Crystal; Symmetry; Case; Functional; Remark; Result; observed
TaAg5; P4/mmm; -; SevenNet-l3i5 (machine-learned potential); -; "elastic constant C44 37.20 GPa; Poisson's ratio from the Hill-averaged bulk and shear moduli 0.404; polycrystalline P-wave velocity 3.614 km/s; isotropic aggregate V_S 1.454 km/s; Debye temperature Θ_D from the average sound velocity 187.2 K"; -
Pt5NiGeSi2; I-4m2; -; PET-OMat-S (machine-learned potential); -; "elastic constant C44 49.44 GPa; Poisson's ratio from the Hill-averaged bulk and shear moduli 0.366; polycrystalline P-wave velocity 4.252 km/s; isotropic aggregate V_S 1.955 km/s; Debye temperature Θ_D from the average sound velocity 261.6 K"; -
Mo2Ag2CoAl3; P4mm; -; PET-OMat-S (machine-learned potential); -; "elastic constant C44 66.51 GPa; Poisson's ratio from the Hill-averaged bulk and shear moduli 0.322"; -
MgSc2SiS6; R-3; -; SevenNet-0 (machine-learned potential); -; "elastic constant C44 26.93 GPa; Poisson's ratio from the Hill-averaged bulk and shear moduli 0.300; polycrystalline P-wave velocity 5.845 km/s; isotropic aggregate V_S 3.121 km/s; Debye temperature Θ_D from the average sound velocity 383.4 K"; -
LaMo2SiGeC; P4mm; -; PET-OMat-S (machine-learned potential); -; "elastic constant C44 78.03 GPa; Poisson's ratio from the Hill-averaged bulk and shear moduli 0.257; polycrystalline P-wave velocity 6.070 km/s; isotropic aggregate V_S 3.471 km/s; Debye temperature Θ_D from the average sound velocity 448.4 K"; -
Ru4CuAl3; P4/mmm; -; MACE-MPA-0 (machine-learned potential); -; "elastic constant C44 121.9 GPa; highest Γ-point phonon frequency of the simulation cell 307.1 cm-1; Poisson's ratio from the Hill-averaged bulk and shear moduli 0.271; polycrystalline P-wave velocity 6.355 km/s; isotropic aggregate V_S 3.560 km/s; Debye temperature Θ_D from the average sound velocity 496.0 K"; -
MgScSn6; P4/mmm; -; PET-OMat-S (machine-learned potential); -; "elastic constant C44 18.45 GPa; Poisson's ratio from the Hill-averaged bulk and shear moduli 0.376; polycrystalline P-wave velocity 3.446 km/s; isotropic aggregate V_S 1.536 km/s; Debye temperature Θ_D from the average sound velocity 175.4 K"; -
Mg3Cd2ZnO6; P3m1; -; MACE-MPA-0+D3(BJ) (machine-learned potential); -; "elastic constant C44 17.53 GPa; Poisson's ratio from the Hill-averaged bulk and shear moduli 0.391; polycrystalline P-wave velocity 5.492 km/s; isotropic aggregate V_S 2.327 km/s; Debye temperature Θ_D from the average sound velocity 330.3 K"; -
wurtzite InN; -; -; DFT-r2SCAN; -; "elastic constant C44 50.76 GPa; Poisson's ratio from the Hill-averaged bulk and shear moduli 0.321; empirically estimated Vickers hardness 8.569 GPa; polycrystalline P-wave velocity 5.608 km/s; isotropic aggregate V_S 2.881 km/s; Debye temperature Θ_D from the average sound velocity 384.1 K"; "Vickers hardness 11.2 GPa, Debye temperature 660 K (calorimetric, fit over narrow temperature range, heat capacity Debye fit); InN (P63mc): C44 55 GPa (film, grazing-incidence inelastic x-ray scattering)"
SrGa2; P6/mmm; -; PET-OMAD-S (machine-learned potential); -; "elastic constant C44 24.90 GPa; Poisson's ratio from the Hill-averaged bulk and shear moduli 0.222; polycrystalline P-wave velocity 3.886 km/s; isotropic aggregate V_S 2.322 km/s; Debye temperature Θ_D from the average sound velocity 261.6 K"; -
Mo2Cu3; P4/nmm; -; PET-OMat-S (machine-learned potential); -; "elastic constant C44 15.45 GPa; Poisson's ratio from the Hill-averaged bulk and shear moduli 0.439; polycrystalline P-wave velocity 4.668 km/s; isotropic aggregate V_S 1.541 km/s; Debye temperature Θ_D from the average sound velocity 219.7 K"; -
Pd3Ni3Ag2AuSn6; R3; -; PET-OMat-S (machine-learned potential); -; "elastic constant C44 32.22 GPa; Poisson's ratio from the Hill-averaged bulk and shear moduli 0.351; polycrystalline P-wave velocity 3.965 km/s; isotropic aggregate V_S 1.901 km/s; Debye temperature Θ_D from the average sound velocity 240.0 K"; -
Co2PtNi3; R-3m; -; MACE-MPA-0 (machine-learned potential); -; "elastic constant C44 75.15 GPa; Poisson's ratio from the Hill-averaged bulk and shear moduli 0.309; polycrystalline P-wave velocity 5.434 km/s; isotropic aggregate V_S 2.856 km/s; Debye temperature Θ_D from the average sound velocity 417.1 K"; -
BaMnWO6; P312; -; DFT-PBEsol; -; "elastic constant C44 34.24 GPa; maximum local spin moment 2.709 μ_B; Poisson's ratio from the Hill-averaged bulk and shear moduli 0.324; polycrystalline P-wave velocity 5.059 km/s; isotropic aggregate V_S 2.580 km/s; Debye temperature Θ_D from the average sound velocity 355.2 K"; -
In4Pb; P-3m1; -; MACE-MPA-0 (machine-learned potential); -; "elastic constant C44 3.67 GPa; Poisson's ratio from the Hill-averaged bulk and shear moduli 0.431; polycrystalline P-wave velocity 2.213 km/s; isotropic aggregate V_S 0.772 km/s; Debye temperature Θ_D from the average sound velocity 85.61 K"; -
Mn3FePd4; P4/mmm; -; PET-OMat-S (machine-learned potential); not the ground state; "elastic constant C44 79.42 GPa; Poisson's ratio from the Hill-averaged bulk and shear moduli 0.316; polycrystalline P-wave velocity 4.524 km/s; isotropic aggregate V_S 2.347 km/s; Debye temperature Θ_D from the average sound velocity 318.7 K"; -
K5CuP2; R-3m; -; PET-OMat-S (machine-learned potential); -; "elastic constant C44 12.71 GPa; Poisson's ratio from the Hill-averaged bulk and shear moduli 0.238; polycrystalline P-wave velocity 4.007 km/s; isotropic aggregate V_S 2.350 km/s; Debye temperature Θ_D from the average sound velocity 250.1 K"; -
SmOBr; R-3m; -; SevenNet-l3i5 (machine-learned potential); -; "elastic constant C44 1.54 GPa; Poisson's ratio from the Hill-averaged bulk and shear moduli 0.306"; -
Hf3MoC4; I4/mmm; -; PET-MAD-S 1.6 (machine-learned potential); -; "elastic constant C44 115.5 GPa; Poisson's ratio from the Hill-averaged bulk and shear moduli 0.246; polycrystalline P-wave velocity 6.118 km/s; isotropic aggregate V_S 3.550 km/s; Debye temperature Θ_D from the average sound velocity 515.6 K"; -
CrCoPd6; P4/mmm; -; PET-OMat-S (machine-learned potential); not the ground state; "elastic constant C44 93.26 GPa; Poisson's ratio from the Hill-averaged bulk and shear moduli 0.256; polycrystalline P-wave velocity 4.319 km/s; isotropic aggregate V_S 2.473 km/s; Debye temperature Θ_D from the average sound velocity 335.2 K"; -
BeHg2Zn2Se5; R3m; -; DFT-PBEsol; -; "elastic constant C44 19.43 GPa; Poisson's ratio from the Hill-averaged bulk and shear moduli 0.338; polycrystalline P-wave velocity 3.648 km/s; isotropic aggregate V_S 1.806 km/s; Debye temperature Θ_D from the average sound velocity 210.2 K"; -
CoAu3In4; P-3m1; -; PET-OMat-S (machine-learned potential); -; "elastic constant C44 25.45 GPa; Poisson's ratio from the Hill-averaged bulk and shear moduli 0.396; polycrystalline P-wave velocity 3.100 km/s; isotropic aggregate V_S 1.286 km/s; Debye temperature Θ_D from the average sound velocity 154.9 K"; -
MgCd7S5Se3; P3m1; -; SevenNet-0 (machine-learned potential); -; "elastic constant C44 12.34 GPa; Poisson's ratio from the Hill-averaged bulk and shear moduli 0.366; polycrystalline P-wave velocity 3.813 km/s; isotropic aggregate V_S 1.751 km/s; Debye temperature Θ_D from the average sound velocity 195.2 K"; -
LiAgScAlS4; I-4; -; PET-OMat-S (machine-learned potential); -; "elastic constant C44 17.28 GPa; Poisson's ratio from the Hill-averaged bulk and shear moduli 0.368; polycrystalline P-wave velocity 4.732 km/s; isotropic aggregate V_S 2.163 km/s; Debye temperature Θ_D from the average sound velocity 257.8 K"; -
TaCo4Al3; P4/mmm; -; MACE-MPA-0 (machine-learned potential); -; "elastic constant C44 101.1 GPa; Poisson's ratio from the Hill-averaged bulk and shear moduli 0.292; polycrystalline P-wave velocity 6.161 km/s; isotropic aggregate V_S 3.336 km/s; Debye temperature Θ_D from the average sound velocity 480.4 K"; -
Cd4SnO5; I4/mmm; -; MACE-MPA-0 (machine-learned potential); -; "elastic constant C44 31.40 GPa; Poisson's ratio from the Hill-averaged bulk and shear moduli 0.360; polycrystalline P-wave velocity 4.479 km/s; isotropic aggregate V_S 2.097 km/s; Debye temperature Θ_D from the average sound velocity 290.0 K"; -
LiCdBN2; I-4m2; on the lattice of LiMgBN2; DFT (LDA); -; elastic constant C44 -29.18 GPa; -
Co3Si; Pm-3m; -; DFT-HSE06; -; "elastic constant C44 134.7 GPa; maximum local spin moment 1.776 μ_B; Poisson's ratio from the Hill-averaged bulk and shear moduli 0.295"; -
BiSb5Te9; P3m1; on the lattice of InSb5Te9; rVV10; -; "elastic constant C44 31.85 GPa; Poisson's ratio from the Hill-averaged bulk and shear moduli 0.263"; -
NbTaIr6; P-6m2; -; PET-OMAD-S (machine-learned potential); -; "elastic constant C44 150.6 GPa; Poisson's ratio from the Hill-averaged bulk and shear moduli 0.276; polycrystalline P-wave velocity 5.248 km/s; isotropic aggregate V_S 2.921 km/s; Debye temperature Θ_D from the average sound velocity 396.3 K"; -
Ti4TaCu5; P4/mmm; -; PET-OMat-S (machine-learned potential); -; "elastic constant C44 73.40 GPa; Poisson's ratio from the Hill-averaged bulk and shear moduli 0.407"; -
Fe5Mn3; I4/mmm; -; MACE-MPA-0 (machine-learned potential); -; "elastic constant C44 144.2 GPa; Poisson's ratio from the Hill-averaged bulk and shear moduli 0.190; polycrystalline P-wave velocity 5.147 km/s; isotropic aggregate V_S 3.185 km/s; Debye temperature Θ_D from the average sound velocity 467.9 K"; -